Within r2SCAN+U, triclinic V7SiO20 (P-1, #2) (remark: the magnetic order is undecided) is found to have a largest atomic moment of 0.65 μB, a magnetisation of 0.03 T and a lead of parallel spins over the best other order of 0.0 meV per magnetic atom.
triclinic KIn3Cr2VCl12 (P1, #1) was studied in r2SCAN meta-GGA, where its largest atomic moment equals 2.78 μB, its magnetisation equals 0.08 T and its lead of parallel spins over the best other order equals -8.6 meV per magnetic atom.
Mn3Ge2O10 (C2/m) was studied in r2SCAN meta-GGA (remark: the magnetic order is undecided), where its largest atomic moment equals 2.58 μB, its magnetisation equals 0.19 T and its lead of parallel spins over the best other order equals -15.1 meV per magnetic atom.
Within r2SCAN meta-GGA, cubic CrHf2N4 (Fd-3m, #227) is found to have a largest atomic moment of 1.66 μB, a magnetisation of 0.00 T and a lead of parallel spins over the best other order of -9 meV per magnetic atom.
Within r2SCAN meta-GGA, K2Pt (I4/mcm) (remark: the magnetic order is undecided) is found to have a largest atomic moment of 0.07 μB, a magnetisation of 0.03 T and a size of the spin polarisation at Fermi level of 20 %.
Within r2SCAN meta-GGA, tetragonal BaFe10Ge5 (P4/m, #83) is found to have a largest atomic moment of 2.78 μB, a magnetisation of 1.24 T, a size of the spin polarisation at Fermi level of 22 % and a lead of parallel spins over the best other order of 87 meV per magnetic atom.
Within r2SCAN+rVV10, monoclinic Pb8Tb18MnI18 (Cm, #8) (remark: 4f moments left out) is found to have a largest atomic moment of 4.04 μB, a magnetisation of 0.00 T and a lead of parallel spins over the best other order of -8 meV per magnetic atom.
Within r2SCAN+U, monoclinic Na4Mn11O24 (C2/m, #12) (remark: the magnetic order is undecided) is found to have a largest atomic moment of 2.68 μB, a magnetisation of 0.81 T and a lead of parallel spins over the best other order of 0.0 meV per magnetic atom.
hexagonal Ta2Cr3Os (P63/mmc, #194) was studied in r2SCAN meta-GGA, where its largest atomic moment equals 0.96 μB, its magnetisation equals 0.00 T, its size of the spin polarisation at Fermi level equals 0.00 % and its lead of parallel spins over the best other order equals -7 meV per magnetic atom.
Sc2VO5 (Cmc21) was studied in r2SCAN+rVV10 (remark: the magnetic order is undecided), where its largest atomic moment equals 0.73 μB, its magnetisation equals 0.00 T and its lead of parallel spins over the best other order equals 0.0 meV per magnetic atom.
Within r2SCAN meta-GGA, tetragonal Mn2ThU7N16 (P4mm, #99) is found to have a largest atomic moment of 2.41 μB, a magnetisation of 0.00 T, a size of the spin polarisation at Fermi level of 0.00 % and a lead of parallel spins over the best other order of -139 meV per magnetic atom.
Ba7CuFe8As16O44 (Pm) was studied in HSE06 hybrid DFT (remark: the magnetic order is undecided), where its largest atomic moment equals 3.77 μB, its magnetisation equals 0.01 T and its lead of parallel spins over the best other order equals -150 meV per magnetic atom.
tetragonal Nd2CoO4 (I4/mmm, #139) was studied in HSE06 hybrid DFT (remark: 4f moments left out), where its largest atomic moment equals 2.51 μB, its magnetisation equals 0.00 T and its lead of parallel spins over the best other order equals -91 meV per magnetic atom.
Within r2SCAN meta-GGA, cubic Ba7Zr8O24 (Pm-3m, #221) (remark: the magnetic order is undecided) is found to have a largest atomic moment of 0.11 μB, a magnetisation of 0.04 T, a size of the spin polarisation at Fermi level of 84 % and a lead of parallel spins over the best other order of 2 meV per magnetic atom.
Within r2SCAN0, triclinic Ba24MgZr5O36 (P-1, #2) (remark: the magnetic order is undecided) is found to have a largest atomic moment of 0.80 μB and a magnetisation of 0.02 T.
tetragonal Ba7Hf4Nb2O18N (I4/mmm, #139) was studied in r2SCAN meta-GGA, where its largest atomic moment equals 0.16 μB, its magnetisation equals 0.02 T, its size of the spin polarisation at Fermi level equals 22 % and its lead of parallel spins over the best other order equals 10 meV per magnetic atom.
Within r2SCAN meta-GGA, hexagonal ThFe3Co2 (P6/mmm, #191) is found to have a largest atomic moment of 2.79 μB, a magnetisation of 1.31 T, a size of the spin polarisation at Fermi level of 59 % and a lead of parallel spins over the best other order of 113 meV per magnetic atom.
Within r2SCAN+U, orthorhombic GdTiSiO5 (Pbam, #55) (remark: the magnetic order is undecided) is found to have a largest atomic moment of 6.86 μB, a magnetisation of 0.79 T and a lead of parallel spins over the best other order of -8 meV per magnetic atom.
Within r2SCAN meta-GGA, orthorhombic MnBe2P2 (Pnnm, #58) is found to have a largest atomic moment of 3.82 μB, a magnetisation of 0.00 T and a lead of parallel spins over the best other order of -253 meV per magnetic atom.
Within r2SCAN meta-GGA, Ti9Ru15Ge8 (Amm2) is found to have a largest atomic moment of 1.08 μB and a lead of parallel spins over the best other order of -5.7 meV per magnetic atom.
Within r2SCAN meta-GGA, monoclinic Ca5Ga2 (C2/c, #15) is found to have a largest atomic moment of 0.13 μB, a magnetisation of 0.00 T, a size of the spin polarisation at Fermi level of 96 % and a lead of parallel spins over the best other order of 16 meV per magnetic atom.
tetragonal Sr2Fe3CuAs4 (P42/mcm, #132) was studied in r2SCAN meta-GGA (remark: the magnetic order is undecided), where its largest atomic moment equals 2.99 μB, its magnetisation equals 0.00 T, its size of the spin polarisation at Fermi level equals 0.00 % and its lead of parallel spins over the best other order equals -222 meV per magnetic atom.
LiNi7Mo8O32 (P2) was studied in r2SCAN meta-GGA (remark: the magnetic order is undecided), where its largest atomic moment equals 1.63 μB, its magnetisation equals 0.12 T, its size of the spin polarisation at Fermi level equals 46 % and its lead of parallel spins over the best other order equals -2 meV per magnetic atom.
tetragonal Ag11Mo(PO4)4 (I-4, #82) was studied in r2SCAN meta-GGA (remark: the magnetic order is undecided), where its largest atomic moment equals 2.12 μB, its magnetisation equals 0.10 T, its size of the spin polarisation at Fermi level equals 1 % and its lead of parallel spins over the best other order equals -10 meV per magnetic atom.
Within r2SCAN meta-GGA, cubic RePt7 (Fm-3m, #225) is found to have a largest atomic moment of 1.07 μB, a magnetisation of 0.22 T, a size of the spin polarisation at Fermi level of 6 % and a lead of parallel spins over the best other order of 6.9 meV per magnetic atom.
tetragonal Y2TcRh5B2 (I4/mmm, #139) was studied in r2SCAN meta-GGA, where its largest atomic moment equals 0.66 μB, its magnetisation equals 0.15 T, its size of the spin polarisation at Fermi level equals 22 % and its lead of parallel spins over the best other order equals 11 meV per magnetic atom.
Within r2SCAN meta-GGA, monoclinic Sc2FeGe2 (C2/m, #12) is found to have a largest atomic moment of 2.29 μB, a magnetisation of 0.00 T, a size of the spin polarisation at Fermi level of 0.00 % and a lead of parallel spins over the best other order of -45 meV per magnetic atom.
VO2(M1) (P21/c, #14) was studied in r2SCAN meta-GGA, where its largest atomic moment equals 0.86 μB, its magnetisation equals 0.40 T and its lead of parallel spins over the best other order equals 55 meV per magnetic atom.
Within r2SCAN+U, orthorhombic Fe2O3 (Pna21, #33) is found to have a largest atomic moment of 3.90 μB, a magnetisation of 0.00 T and a lead of parallel spins over the best other order of -234 meV per magnetic atom. In experiments on Fe2O3 (Pna21), the ordered moment is 3.7 μB (nanostructure, for Fe, neutron powder diffraction at 200 K) and the saturation moment per atom is 0.09378 μB (nanostructure, 5 K, SQUID magnetometry).
La2RuVO6 (P21/c) was studied in r2SCAN meta-GGA, where its largest atomic moment equals 0.94 μB, its magnetisation equals 0.10 T and its lead of parallel spins over the best other order equals 2 meV per magnetic atom.
Zn11Fe6Ti6O32 (R32) was studied in r2SCAN+U, where its largest atomic moment equals 4.01 μB, its magnetisation equals 0.00 T and its lead of parallel spins over the best other order equals -3 meV per magnetic atom.
triclinic ScTi3S6 (P-1, #2) was studied in r2SCAN meta-GGA, where its largest atomic moment equals 0.64 μB, its magnetisation equals 0.00 T, its size of the spin polarisation at Fermi level equals 0.00 % and its lead of parallel spins over the best other order equals -16 meV per magnetic atom.